Calculated properties

formula & symmetry & system & method & remark & result & expt. \\
\hline
zircon-type lutetium orthovanadate & - & - & DFT-HSE06 & - & calculated least direct gap 4.48 eV; calculated band gap with spin-orbit coupling 4.48 eV & band gap = 3.8 eV (single crystal), band gap = 3.79 eV (normal-incidence reflectance maximum) \\
LaThCo4 & F-43m & - & DFT-PBEsol & - & net moment 0.00 μB/atom & - \\
Hf3ZnN & Cmcm & neutral N vacancy & DFT-r2SCAN & - & change of the net moment by a vacancy 0.00 μB & - \\
CdZnSi$_{2}$P$_{4}$ & No. 82 & interstitial Br atom & r²SCAN, against HSE06's band edges & - & defect's donor level, below the conduction-band bottom 0.65 eV; defect's acceptor level, above the valence-band top 1.70 eV; defect's deepest level, from the nearer band edge 0.65 eV & - \\
Sc$_{3}$Sb$_{2}$Se & No. 71 & - & DFT-r2SCAN & - & elongation of the equilibrium shape 1.02; flatness of the equilibrium shape 1; mean surface energy of the equilibrium shape 0.528 J/m²; formation energy of a 5 nm particle -1.233 eV per atom; sphericity of the equilibrium shape 0.81 & - \\
Sr$_{4}$ZrN$_{4}$ & No. 2 & - & DFT-HSE06 & - & calculated least direct gap 1.88 eV; calculated band gap with spin-orbit coupling 1.76 eV & - \\
CuAlSeS & No. 24 & (101) slab & DFT-r2SCAN & - & surface energy 0.51 J/m2 & - \\
PdTeSe & No. 156 & - & r²SCAN+rVV10 & - & energy of formation -0.34 eV/atom & - \\
Sm$_{3}$Rh$_{8}$Sn$_{4}$ & No. 225 & - & DFT-HSE06 & 4f levels left out & calculated band gap 0.00 eV & - \\
ordered Hf$_{0.5}$Ti$_{1.5}$N & No. 38 & - & DFT-r2SCAN & - & energy of formation -1.41 eV/atom & - \\
BaSnSi3O9 & P-6c2 & - & DFT-r2SCAN & - & calculated least direct gap 4.87 eV & - \\
Cu$_{2}$CdGeTeS$_{3}$ & No. 8 & (001) slab & r²SCAN+rVV10 & may be polar & surface energy 0.94 J/m2 & - \\
KGe2N3 & Cmc21 & - & evGW0 from r²SCAN & - & least direct gap by evGW0 3.79 eV & - \\
Mg$_{16}$HfSn$_{15}$O$_{48}$ & No. 146 & - & r²SCANh & - & net moment 0.00 μB/atom & - \\
stannite-type CFTSe & - & - & DFT-r2SCAN & - & shear modulus 24 GPa; Young's modulus 65 GPa & - \\
Ca$_{3}$LaMn$_{2}$O$_{8}$ & No. 38 & - & DFT-r2SCAN & - & volume 12.2 Å³/atom & - \\
ThFe2SiC & Cmcm & (131) surface, no spin & DFT-PBEsol & - & surface energy 2.41 J/m2 & - \\
rock-salt cobalt(II) oxide & - & - & r²SCANh & - & volume 9.5 Å³/atom & volume = 9.71 Å³/atom (diffraction) \\
Ba$_{24}$Sr$_{11}$GaO$_{36}$ & No. 6 & (100) slab & DFT-r2SCAN & - & surface energy 0.46 J/m2 & - \\
Co2SiO4 & Imma & - & r²SCAN+U & - & density 5.03 g/cm³; energy above competing phases 23 meV/atom & density = 5.044 g/cm³ (β, wadsleyite type, X-ray density) \\
Li$_{3}$Ni$_{4}$Ge$_{2}$ & No. 164 & - & DFT-r2SCAN & - & density 6.51 g/cm³; energy above competing phases 26 meV/atom; cohesive energy 3.74 eV/atom; states at Fermi level 0.41 per eV per atom & - \\
AgReO4 & I41/a & - & DFT-HSE06 & - & calculated least direct gap 3.73 eV; calculated band gap with spin-orbit coupling 3.52 eV & - \\
AgPtAsS$_{2}$ & No. 36 & - & r²SCAN+rVV10 & - & shear modulus 22 GPa; Young's modulus 63 GPa & - \\
BiMg2VO6 & Pnma & - & DFT-r2SCAN & - & volume 13.2 Å³/atom & - \\
Ca2Pd2Ga & C2/c & - & DFT-r2SCAN & - & bulk modulus 68 GPa & - \\
InAlBi2 & I-42d & (102) surface & DFT-r2SCAN & - & adsorption energy of whole NH3 in r2SCAN -1.28 eV & - \\
AuAlS$_{2}$ & No. 156 & - & DFT-r2SCAN & - & volume 18.2 Å³/atom & - \\
Ag$_{2}$SnTe$_{2}$Se & No. 36 & interstitial Na atom & the study of a defect (r²SCAN+rVV10, against HSE06's band edges) & - & defect's formation energy in mid-gap, under the growth that favours it 0.60 eV; interstitial's formation energy in mid-gap, from its element -1.43 eV & - \\
chalcopyrite CuGaTe2 & I-42d & - & an optimally tuned hybrid (PBE-based) & - & tuned share of exact exchange at short range 27.8 %; spread of the Wannier function that it's tuned on 7.36 Å² & - \\
InV$_{2}$O$_{6}$ & No. 12 & - & DFT-HSE06 & - & volume 11.5 Å³/atom & - \\
RbSmSe$_{2}$ & No. 166 & - & r²SCAN+rVV10 & - & shear modulus 25 GPa; Young's modulus 62 GPa & - \\
barium arsenate (Ba$_{3}$(AsO$_{4}$)$_{2}$) & No. 166 & - & the RPA on the bulk modulus (on r²SCAN's orbitals) & - & bulk modulus by the RPA 82 GPa & - \\